Q: What does DFT-r2SCAN give for Ag₂ZnSiTe₄ [I4̄, #82] (remark: without LO-TO splitting)?
A: The highest-frequency Γ mode without LO–TO splitting is 334 cm⁻¹.

Q: What does DFT-PBEsol give for CdIn2SnO6 [R-3] (remark: without LO-TO splitting)?
A: The highest-frequency Γ mode without LO–TO splitting is 636 cm⁻¹.

Task: estimate the DFT-PBEsol result for Mg₃ZnGa₂Al₃ [P6̄2m, #189] (remark: without LO-TO splitting).
Answer: highest-frequency Γ mode without LO–TO splitting 286 cm⁻¹

Task: estimate the rVV10 result for Al4S4TeSe [Cm] (-4.5% biaxial strain in the (100) plane, other dimensions held) (remark: without LO-TO splitting).
Answer: highest-frequency Γ mode without LO–TO splitting 512 cm⁻¹

Task: estimate the DFT-PBEsol result for InSnSb [P6₃mc, #186] ([0001] axis strained by +2.4%, remaining dimensions unchanged) (remark: without LO-TO splitting).
Answer: highest-frequency Γ mode without LO–TO splitting 133 cm⁻¹

Q: What does r²SCAN+D3(BJ) give for Cs₂GeCl₅I [I4mm, #107] (remark: without LO-TO splitting)?
A: The highest-frequency Γ mode without LO–TO splitting is 299 cm⁻¹.

Q: What does PET-MAD-S 1.6 (machine-learned potential) give for ordered CdSe₀.₇₅Te₀.₂₅ [R3̄m, #166] (remark: without LO-TO splitting)?
A: The highest-frequency Γ mode without LO–TO splitting is 161 cm⁻¹.

Task: estimate the HSE06+D3 result for CNH₆F [R3m, #160] ((0001) in-plane biaxial strain of +1.5%, no out-of-plane cell relaxation) (remark: without LO-TO splitting).
Answer: highest-frequency Γ mode without LO–TO splitting 3156 cm⁻¹

Task: estimate the DFT-r2SCAN result for CdZnS2 [R3m] (remark: without LO-TO splitting).
Answer: highest-frequency Γ mode without LO–TO splitting 338 cm⁻¹

Q: What does PET-OMAD-S (machine-learned potential) give for famatinite-type Cu₃AsSe₄ (-0.8% [001] uniaxial strain) (remark: without LO-TO splitting)?
A: The highest-frequency Γ mode without LO–TO splitting is 225 cm⁻¹.

Task: estimate the MACE-MPA-0 (machine-learned potential) result for Mn3CoSn8 [P422] (remark: without LO-TO splitting).
Answer: highest-frequency Γ mode without LO–TO splitting 176 cm⁻¹

In experiments on CdO (rocksalt, Fm-3m), the highest zone-centre phonon is 262 cm⁻¹ (infrared measurements).
Task: estimate the DFT-PBEsol result for CdO [I4/m, #87] (remark: without LO-TO splitting).
Answer: highest-frequency Γ mode without LO–TO splitting 540 cm⁻¹

Q: What does DFT (LDA) give for Sb₄Se₃ [R3̄m, #166] (remark: without LO-TO splitting)?
A: The highest-frequency Γ mode without LO–TO splitting is 190 cm⁻¹.

Task: estimate the DFT-PBEsol result for NiSi2 [Fm-3m] (+1% uniaxial strain along [110]) (remark: without LO-TO splitting).
Answer: highest-frequency Γ mode without LO–TO splitting 338 cm⁻¹

Q: What does DFT (LDA) give for Sn₂Sc₂Te₅ [P3̄m1, #164] (remark: without LO-TO splitting)?
A: The highest-frequency Γ mode without LO–TO splitting is 235 cm⁻¹.

Q: What does DFT-r2SCAN give for TaTiNb₄Si₄ [P4/m, #83] (biaxial ε_∥ = +0.5%, (001) plane) (remark: without LO-TO splitting)?
A: The highest-frequency Γ mode without LO–TO splitting is 478 cm⁻¹.

Q: What does SevenNet-0 (machine-learned potential) give for IrCu₂Al [F4̄3m, #216] (remark: without LO-TO splitting)?
A: The highest-frequency Γ mode without LO–TO splitting is 273 cm⁻¹.

Q: What does DFT-r2SCAN give for ordered Ba₀.₂₅Sr₀.₇₅O [Pm3̄m, #221] (biaxial ε_∥ = +2%, (001) plane) (remark: without LO-TO splitting)?
A: The highest-frequency Γ mode without LO–TO splitting is 316 cm⁻¹.

Task: estimate the DFT-r2SCAN result for HfRhCo₄ [F4̄3m, #216] (keeping the NbRhCo₄ lattice) (remark: without LO-TO splitting).
Answer: highest-frequency Γ mode without LO–TO splitting 330 cm⁻¹

Q: What does DFT-HSE06 give for HfRuIrAl [F4̄3m, #216] (remark: without LO-TO splitting)?
A: The highest-frequency Γ mode without LO–TO splitting is 284 cm⁻¹.

Task: estimate the PET-OMat-S+D3(BJ) (machine-learned potential) result for BCl₃ [P6₃/m, #176] (3 GPa) (remark: without LO-TO splitting).
Answer: highest-frequency Γ mode without LO–TO splitting 926 cm⁻¹

Task: estimate the DFT-PBEsol result for BaNi₂Si [R3̄m, #166] (remark: without LO-TO splitting).
Answer: highest-frequency Γ mode without LO–TO splitting 365 cm⁻¹

Task: estimate the DFT-PBEsol result for Na₂Hf₂O₅ [C2/m, #12] ([100] axis strained by +1.5%, remaining dimensions unchanged) (remark: without LO-TO splitting).
Answer: highest-frequency Γ mode without LO–TO splitting 786 cm⁻¹

Q: What does SevenNet-l3i5 (machine-learned potential) give for Zr3Sc3Ru2Pd4 [I4/mmm] (-0.8% biaxial strain in the (110) plane) (remark: without LO-TO splitting)?
A: The highest-frequency Γ mode without LO–TO splitting is 234 cm⁻¹.

When PbSe (Fm-3m) is measured, the zone-centre TO phonon is 5.4 meV (far-infrared reflection).
Task: estimate the DFT-HSE06 result for rock-salt PbSe [Fm-3m] (remark: without LO-TO splitting).
Answer: highest-frequency Γ mode without LO–TO splitting 28 cm⁻¹

Q: What does DFT-r2SCAN give for CrFeCoSi [F4̄3m, #216] (remark: doubtful; without LO-TO splitting)?
A: The highest-frequency Γ mode without LO–TO splitting is 335 cm⁻¹.

Q: What does DFT-r2SCAN give for BiTlF6 [R-3] (remark: doubtful: it relaxed to a cell whose proportions differ from the given one's by over 8%; without LO-TO splitting)?
A: The highest-frequency Γ mode without LO–TO splitting is 510 cm⁻¹.

Task: estimate the DFT-r2SCAN result for Pb2GeSSe2 [Imm2] (remark: without LO-TO splitting).
Answer: highest-frequency Γ mode without LO–TO splitting 195 cm⁻¹

Task: estimate the BEEF-vdW result for Al₅Y [P4/mmm, #123] (remark: without LO-TO splitting).
Answer: highest-frequency Γ mode without LO–TO splitting 336 cm⁻¹

Task: estimate the DFT-PBEsol result for alpha-FeSi₂ (biaxial ε_∥ = -2.4%, (001) plane) (remark: without LO-TO splitting).
Answer: highest-frequency Γ mode without LO–TO splitting 553 cm⁻¹

Q: What does MACE-MPA-0 (machine-learned potential) give for HfAuCuAl [F4̄3m, #216] (remark: without LO-TO splitting)?
A: The highest-frequency Γ mode without LO–TO splitting is 226 cm⁻¹.

Task: estimate the AM05 result for CaMgSe₂ [R3̄m, #166] (remark: without LO-TO splitting).
Answer: highest-frequency Γ mode without LO–TO splitting 293 cm⁻¹